Crystal & Space group & System & Functional & Remark & Result & expt. \\
\hline
Li$_2$ZnSnS$_4$ & I$\bar{4}$2m & -1.5% uniaxial strain along [100] & DFT (PBE) & - & strain energy E$_s$ 0.443 meV per atom; uniaxial tensile stress (negative in compression) -0.400 GPa & - \\
ordered ZnTe$_{0.75}$S$_{0.25}$ & P$\bar{4}$3m & -2.4% biaxial strain in the (001) plane & DFT (PBEsol) & doubtful & average high-frequency dielectric constant 8.588 & - \\
HfSi$_7$C$_8$ & P3m1 & - & MS2 & doubtful: it includes the strain energy of another functional's geometry & formation energy per atom -0.2 eV/atom & - \\
Sc$_4$HgPb & P$\bar{6}$m2 & on the lattice of Sc4ZnPb & DFT (PBEsol) & - & average DOS within approximately ±0.2 eV of the Fermi level 1.412 states/eV per atom & - \\
ordered AlP$_{0.5}$As$_{0.5}$ & R3m & -2.4% biaxial strain in the (0001) plane & DFT (PBE) & - & out-of-plane strain normal to (0001) 1.250 % & - \\
TiGeO$_4$ & Cmmm & - & DFT (PBE) & - & formation energy per atom -2.3 eV/atom & - \\
AlBN2 & Pmc21 & +3% uniaxial strain along [100] & DFT (LDA) & - & volume per atom 8 Å^3/atom & - \\
Cd5Ga3 & Pmmm & - & DFT (PBE) & - & average DOS within approximately ±0.2 eV of the Fermi level 0.392 states/eV per atom & - \\
ordered WS$_{1.5}$Se$_{0.5}$ & P3m1 & - & PBE0@PBE & - & theoretical band gap E$_g$ 2.0 eV & - \\
zinc selenogallate (ZnGa$_2$Se$_4$) & - & 2D sheet & DFT (PBE) & - & CBM depth below vacuum 4.5 eV & - \\
HfTi2V2N5 & R-3m & - & revTPSS & - & average DOS within approximately ±0.2 eV of the Fermi level 0.495 states/eV per atom & - \\
NaLaHf$_2$Se$_6$ & Amm2 & - & MACE-MPA-0 (machine-learned potential) & - & formation energy per atom -1.3 eV/atom & - \\
ordered Ta$_{0.5}$Nb$_{0.5}$C & P$\bar{6}$m2 & - & DFT (LDA) & - & average DOS within approximately ±0.2 eV of the Fermi level 0.432 states/eV per atom; mean Fermi velocity ⟨v$_F$⟩ 6.131 10⁵ m/s & - \\
Hf2ZrTiO8 & Cm & +1.5% uniaxial strain along [001] & DFT (PBE) & - & hole effective mass (harmonic mean over directions) 2.868 m₀ & - \\
TaNb3Bi4 & Pmm2 & - & PET-MAD-S 1.6 (machine-learned potential) & - & volume per atom 23 Å^3/atom & - \\
Sn2Pb3SSe4 & Cm & - & MACE-MPA-0 (machine-learned potential) & - & volume per atom 29 Å^3/atom & - \\
Pb$_3$Sn$_2$TiO$_9$ & Pm & - & DFT (PBEsol) & - & conduction-band effective mass 0.44 m₀ & - \\
VMoN$_2$ & P6$_3$/mmc & -1.6% biaxial strain in the (0001) plane & DFT (PBE) & - & volume per atom 9 Å^3/atom & - \\
ordered InSe$_{0.5}$S$_{0.5}$ & R3m & - & PET-OMAD-S+D3(BJ) (machine-learned potential) & without LO-TO splitting & highest phonon wavenumber at q = 0 (without LO–TO splitting) 275 cm⁻¹ & - \\
α-cuprous tetrachloroaluminate & - & +3% shear strain between [001] and [110] & DFT (PBEsol) & - & total (electronic + ionic) dielectric constant 5 & - \\
Mn$_2$AuAl & Pmmm & - & DFT (PBEsol) & - & average DOS within approximately ±0.2 eV of the Fermi level 0.812 states/eV per atom; mean Fermi velocity ⟨v$_F$⟩ 3.056 10⁵ m/s; spin polarization P close to the Fermi level -46.29 %; maximum local spin moment 2.922 μ_B & - \\
PbMnPAs & P3m1 & - & revTPSS & doubtful: it includes the strain energy of another functional's geometry & formation energy per atom 0.2 eV/atom & - \\
AlB$_7$N$_6$P$_2$ & Cm & at 1.5 GPa & PBE+D3(BJ) & - & volume per atom 10 Å^3/atom & - \\
HfZrNi2Si4 & Pm & +1.5% biaxial strain in the (001) plane & DFT (PBEsol) & - & first-shell Si bond distance (max.) 2.912 Å; out-of-plane strain normal to (001) -1.624 % & - \\
Ti$_2$TaPd$_3$Ge$_3$ & Amm2 & +1.5% biaxial strain in the (100) plane & DFT (r2SCAN) & - & lattice parameter a 3.700 Å; b-axis length 11.51 Å; c 6.690 Å; crystal density 9.486 g/cc; mean nearest-neighbor separation 2.570 Å; shortest Pd nearest-neighbour distance 2.472 Å & - \\
IrCoAl$_2$ & Fm$\bar{3}$m & +1% uniaxial strain along [111] & DFT (PBE) & - & average DOS within approximately ±0.2 eV of the Fermi level 0.393 states/eV per atom; mean Fermi velocity ⟨v$_F$⟩ 3.549 10⁵ m/s & - \\
cinnabar-type CdTe & P3121 & -1.5% biaxial strain in the (0001) plane & MACE-MPA-0 (machine-learned potential) & - & strain energy E$_s$ 2.408 meV per atom; average in-plane normal stress (+ tensile, − compressive) -0.814 GPa & - \\
V$_3$RuCo$_2$Si$_3$ & Imm2 & -2.4% biaxial strain in the (001) plane & DFT (PBEsol) & - & volume per atom 14 Å^3/atom & - \\
GeSi$_2$N$_4$ & Pm & +1.5% uniaxial strain along [100] & GFN1-xTB (tight binding) & - & hole effective mass (harmonic mean over directions) 1.944 m₀; strain energy E$_s$ 1.307 meV per atom; uniaxial tensile stress (negative in compression) 2.420 GPa & - \\
paraguanajuatite (dibismuth triselenide) & - & -0.8% biaxial strain in the (0001) plane & PBEsol+D3(BJ) & - & volume per atom 26 Å^3/atom & unstrained Bi2Se3 (R-3m): volume = 28.38 Å³/atom (diffraction) \\
AgNaBeF$_4$ & P6$_3$ & - & MS2 & - & conduction-band effective mass 0.62 m₀ & - \\
In5GaAl2N8 & Cm & -1.2% biaxial strain in the (001) plane & DFT (PBEsol) & - & volume per atom 13 Å^3/atom & - \\